Calculated properties

trigonal Ag1 Cu2 Sn1 (#156)
functional: PET-MAD-S 1.6 (machine-learned potential)
remark: without LO-TO splitting
top optical phonon: 175 cm-1

VFe2Hf (Fm-3m)
functional: SevenNet-0 (machine-learned potential)
remark: without LO-TO splitting
top optical phonon: 174 cm-1

LuScAl2O6 (I-42m), on the lattice of LaScAl2O6
functional: SevenNet-l3i5+D3(BJ) (machine-learned potential)
remark: without LO-TO splitting
top optical phonon: 734 cm-1

In6GaP5As2 (I4mm)
functional: PET-OMat-S (machine-learned potential)
remark: without LO-TO splitting
top optical phonon: 285 cm-1

rhombohedral boron subphosphide (#166), +2% biaxial strain in the (10-10) plane
functional: DFT (PBEsol)
remark: without LO-TO splitting
top optical phonon: 1021 cm-1

wurtzite cadmium selenide (#186), -0.5% uniaxial strain along [0001]
functional: Stillinger-Weber (force field)
remark: without LO-TO splitting
top optical phonon: 260 cm-1

monoclinic Ga1 In1 O8 Sc2 Si1 (#8)
functional: MACE-MPA-0 (machine-learned potential)
remark: without LO-TO splitting
top optical phonon: 740 cm-1

cubic strontium hafnate
functional: r2SCAN meta-GGA
remark: without LO-TO splitting
top optical phonon: 595 cm-1

InS, sheet
functional: DFT (PBE)
remark: without LO-TO splitting
top optical phonon: 280 cm-1

trigonal lutetium fluoride (#164), -2.4% uniaxial strain along [0001]
functional: SevenNet-0 (machine-learned potential)
remark: without LO-TO splitting
top optical phonon: 480 cm-1
experimental value: unstrained LuF3 (Pnma): highest zone-centre phonon = 528 cm⁻¹ (295 K, polarized Raman)

ordered PbS0.5Se0.5, 2D form
functional: DFT (PBEsol)
remark: without LO-TO splitting
top optical phonon: 244 cm-1

ZrGeO4 (P2/c)
functional: rigid-ion Morse (force field)
remark: without LO-TO splitting
top optical phonon: 976 cm-1
experimental value: ZrGeO4 (I41/a): highest zone-centre phonon = 802 cm⁻¹ (powder, Raman spectroscopy)

rorisite (CaFCl)
functional: r2SCAN+D3(BJ)
remark: without LO-TO splitting
top optical phonon: 354 cm-1

vanadium diselenide, 2D form, +1.6% biaxial strain in its plane
functional: DFT (PBEsol)
remark: not the ground state; without LO-TO splitting
top optical phonon: 354 cm-1

monoclinic Cd1 Mg2 O4 Zn1 (#8)
functional: MACE-MPA-0 (machine-learned potential)
remark: without LO-TO splitting
top optical phonon: 521 cm-1

K2NiF4-type Ba2ZrO4
functional: DFT (PBEsol)
remark: without LO-TO splitting
top optical phonon: 531 cm-1

rhombohedral Ba2 S6 Sc1 Ta1 (#148)
functional: PET-OMat-S (machine-learned potential)
remark: without LO-TO splitting
top optical phonon: 425 cm-1

hexagonal In2 Sn1 Ti12 Tl1 (#187)
functional: MACE-MPA-0 (machine-learned potential)
remark: without LO-TO splitting
top optical phonon: 190 cm-1

zinc-blende InAs (F-43m), -1% uniaxial strain along [111]
functional: PET-MAD-S 1.6+D3(BJ) (machine-learned potential)
remark: without LO-TO splitting
top optical phonon: 213 cm-1
experimental value: unstrained InAs (zincblende, F-43m): highest zone-centre phonon = 217.4 cm⁻¹ (300 K, polarized micro-Raman)

hexagonal ordered GaTe0.5Se0.5 (#187)
functional: PET-OMat-S+D3(BJ) (machine-learned potential)
remark: without LO-TO splitting
top optical phonon: 287 cm-1

tetragonal ordered Sn0.25Si0.75 (#115), +1.5% uniaxial strain along [110]
functional: DFT (PBE)
remark: without LO-TO splitting
top optical phonon: 437 cm-1

trigonal Al2 N1 P1 (#156), +1% biaxial strain in the (0001) plane
functional: DFT (PBEsol)
remark: without LO-TO splitting
top optical phonon: 642 cm-1

willemite-II silicon nitride, at 2 GPa
functional: DFT (PBEsol)
remark: without LO-TO splitting
top optical phonon: 931 cm-1
experimental value: Si3N4 (P63/m) at ambient pressure: highest zone-centre phonon = 1047 cm⁻¹ (Raman)

tetragonal Al2 Ge1 Hf1 O6 (#123)
functional: DFT (PBE)
remark: without LO-TO splitting
top optical phonon: 811 cm-1

cubic SrZrO3 (Pm-3m)
functional: MACE-MPA-0+D3(BJ) (machine-learned potential)
remark: without LO-TO splitting
top optical phonon: 572 cm-1

CdI2-type tin diselenide, +1.8% shear strain between [1-100] and [0001]
functional: r2SCAN+D3(BJ)
remark: without LO-TO splitting
top optical phonon: 251 cm-1

Hf1 S1 Te1, 2D form
functional: PET-MAD-S 1.6+D3(BJ) (machine-learned potential)
remark: without LO-TO splitting
top optical phonon: 305 cm-1

tetragonal nickel oxide (#131), -1% uniaxial strain along [100]
functional: r2SCAN meta-GGA
remark: without LO-TO splitting
top optical phonon: 704 cm-1
experimental value: unstrained NiO (R-3m): highest zone-centre phonon = 398.6 cm⁻¹ (295 K, infrared reflectivity)

rhombohedral ordered AlP0.5As0.5 (#160), -1% biaxial strain in the (0001) plane
functional: DFT (PBEsol)
remark: without LO-TO splitting
top optical phonon: 421 cm-1

HP3-silicon disulfide, -3% uniaxial strain along [100]
functional: SevenNet-l3i5 (machine-learned potential)
remark: without LO-TO splitting
top optical phonon: 508 cm-1
experimental value: unstrained SiS2 (bulk chain structure of edge-sharing tetrahedra, Ibam): highest zone-centre phonon = 630 cm⁻¹ (Raman)

B2 AuZn (#221), at 8 GPa
functional: DFT (PBEsol)
remark: without LO-TO splitting
top optical phonon: 167 cm-1

tetragonal ordered Hf0.5Ti0.5N (#123), +2% biaxial strain in the (001) plane, other dimensions held
functional: DFT (PBEsol)
remark: without LO-TO splitting
top optical phonon: 567 cm-1